DFT results

formula; space group; method; V/N [A^3/atom]; experiment
rutile tin dioxide; P4₂/mnm, tetragonal; rigid-ion Morse (force field); 12.0; volume 11.92 Å³/atom (diffraction)
Mn₅VNb₄; P4/mmm, tetragonal; PET-OMat-S (machine-learned potential); 14.0; -